formula & symmetry & case & observed & functional & remark & result \\
\hline
TaNbW$_{6}$ & Cmmm & $\mathrm{V_{W}}$ (q = 0) center (site 1 of 3), 32-atom supercell, elemental reference states & - & PET-OMat-S (machine-learned potential) & - & formation energy 3.5 eV \\
Hf$_{3}$ZrC$_{2}$N$_{2}$ & R3m & $\mathrm{V_{C}}$ (q = 0) center (next to 6 Hf), 32-atom supercell, elemental reference states & - & LDA & doubtful: it includes the strain energy of another functional's geometry & formation energy 2.1 eV \\
NiF$_{3}$ & - & slab cut parallel to the (11$\bar{2}$0) plane, roughly 10 Å in thickness, outermost F sites occupied by Cl & - & GGA-PBEsol & - & mean distance to the nearest neighbour 1.887 Å; height between the outermost atoms 11.44 Å; distance from a replaced site to the nearest atom of the rest of the film 2.372 Å \\
Y$_{2}$CS & R$\bar{3}$m & $\mathrm{C_{S}}$ (q = 0) center, 28-atom supercell & - & GGA-PBEsol & - & density of states within about 0.4 eV of the Fermi level 0.482 states/eV per atom \\
Mg3N2 & R-3c & (11-20) surface, 8.1 Å film & - & sX-LDA & - & electron affinity 2.5 eV \\
K$_{4}$W$_{2}$OCl$_{10}$ & Fmmm & $\mathrm{S_{Cl}}$ center (3-fold site), 1/20 substitution & - & r²SCAN & - & density of states within about 0.4 eV of the Fermi level 0.507 states/eV per atom \\
Sn$_{6}$Se$_{3}$S$_{2}$ & C2/m & - & - & r²SCAN & doubtful: the cell and its end members may not have kept one structure & energy of mixing from Sn6S5 and Sn6Se5 in the C2/m structure -6.539 meV/atom \\
Ce2Si7 & Cmmm & Sn substituting for Si (4-fold site), 1 in 28 & - & HSEsol & - & density of states within about 0.4 eV of the Fermi level 0.564 states/eV per atom \\
Ni$_{2}$Ge$_{3}$O$_{8}$ & C2/m & - & - & GGA-PBEsol & - & bulk modulus 159 GPa \\
Mg$_{3}$Cd$_{3}$S$_{2}$Te$_{4}$ & P1 & $\mathrm{V_{Mg}}$ (q = 0) center (site 3 of 3), 36-atom supercell & - & AK13 & - & theoretical widest gap near the Fermi level 2.641 eV; theoretical gap between filled and empty levels 0.000 eV \\
(11$\bar{2}$0)-oriented Ru$_{3}$Ir$_{3}$Co surface & R3m & thickness t = 5.3 Å & - & GGA-PBEsol & - & surface energy 3.3 J/m² \\
NbS$_{3}$-I & P$\bar{1}$ & - & band gap = 1.0 eV (photoconduction edge) & N12 & - & theoretical widest gap near the Fermi level 0.323 eV; theoretical gap between filled and empty levels 0.323 eV \\
Ga$_{3}$AlN$_{3}$As & Pm & $\mathrm{V_{Ga}}$ (q = 0) center (site 1 of 6), 32-atom supercell, elemental reference states & - & r²SCAN & - & formation energy 2.1 eV \\
Hf$_{2}$ZrTiO$_{8}$ & P$\bar{4}$2m & $\mathrm{Zr_{i}}$ (q = 0) center, 24-atom supercell, elemental reference states & - & r²SCAN & - & formation energy 1.4 eV \\
RbMnSe2 & I-4m2 & - & - & LDA & - & density of states within about 0.2 eV of the Fermi level 0.474 states/eV per atom; mean Fermi velocity 3.061 10⁵ m/s; spin polarisation near the Fermi level 94.74 %; largest spin moment on one atom 3.548 μB \\
CdHg$_{2}$ZnTe$_{4}$ & P$\bar{4}$2m & $\mathrm{Mg_{Zn}}$ center, 1/4 substitution & - & LDA & doubtful: it includes the strain energy of another functional's geometry & substitution energy -1.1 eV \\
(100)-oriented Cu$_{3}$In surface & I4/mmm & thickness t = 3.8 Å & - & r²SCAN & doubtful & density of states within about 0.2 eV of the Fermi level 0.363 states/eV per atom \\
Mg$_{2}$Ag$_{4}$Ga$_{2}$OF$_{13}$ & P1 & dopants close together & - & r²SCAN & - & shortest distance between the two O atoms 2.682 Å \\
U$_{2}$SiGeO$_{8}$ & I$\bar{4}$ & - & - & PBEsol+U & - & largest spin moment on one atom 2.056 μB \\
HfZrS$_{2}$Se$_{2}$ & P2$_{1}$/m & - & - & HSE06+D3 & - & lattice constant a 6.399 Å; lattice constant b 3.697 Å; lattice constant c 12.46 Å \\
(100)-oriented HfCu$_{4}$Zn$_{4}$ surface & I4/mmm & thickness t = 8.4 Å & - & r²SCAN & - & work function 4.6 eV \\
Bi$_{4}$TeSe$_{3}$S$_{2}$ & Cm & - & - & rev-vdW-DF2 & - & formation energy -0.4 eV per atom \\
CaScNi2Al4 & Amm2 & (010) surface, 10.0 Å film & - & HISS & - & work function 4.0 eV \\
NaInSb & P1 & $\mathrm{As_{Sb}}$ center (8-fold site), 1/12 substitution & - & GGA-PBEsol & - & substitution energy -0.2 eV \\